When Br₅Cs₂NbO (space group P4/nmm) is calculated with r2SCAN, the volume is 34.9 Å³ per atom.
We ran PBE on HgLa₂MnO₆ (space group P2₁/c) and found that its volume is 13.7 Å³ per atom.
When Br₄Cs₂Pd (space group Cmce) is calculated with r2SCAN, the volume is 37.5 Å³ per atom.
We ran r²SCAN+rVV10 on ClI₅Zr₃ (space group C2/m) and found that its volume is 30.6 Å³ per atom.
We ran r²SCAN+rVV10 on KIrTaO6 (space group Imm2) and found that its volume is 15.0 Å³ per atom.
We ran r²SCAN+rVV10 on Ca₃I₄Pt (space group P3̄m1) and found that its volume is 35.5 Å³ per atom.
When Ag₂Lu (space group I4/mmm) is calculated with r2SCAN, the volume is 20.1 Å³ per atom.
We ran r2SCAN on MgScGaO4 (space group R3m) and found that its volume is 11.2 Å³ per atom.
When MnSnO2(OH)2 (space group Pc) is calculated with r²SCAN+rVV10, the volume is 10.5 Å³ per atom.
We ran r2SCAN on Mn₂S₁₀Sc₇ (space group C2/m) and found that its volume is 18.4 Å³ per atom.
We ran r²SCAN+rVV10 on As₂Cl₉Tl₃ (space group P1̄) (spin polarization neglected) and found that its volume is 28.8 Å³ per atom.
When C₂O₆Th (space group C2/c) is calculated with r²SCAN+rVV10, the volume is 11.6 Å³ per atom.
When Ho3ScS6 (space group R-3) is calculated with r²SCAN+rVV10, the volume is 24.4 Å³ per atom.
When Li2CdSiS4 (space group Pmn21) is calculated with r2SCAN, the volume is 20.7 Å³ per atom.
When N₅Nb₄ (space group I4/m) is calculated with r²SCAN+rVV10, the volume is 11.2 Å³ per atom. In experiments on N5Nb4 (I4/m), the volume is 11.28 Å³/atom (diffraction).
We ran r2SCAN on BiO₅Rb₅ (space group P1) and found that its volume is 22.5 Å³ per atom.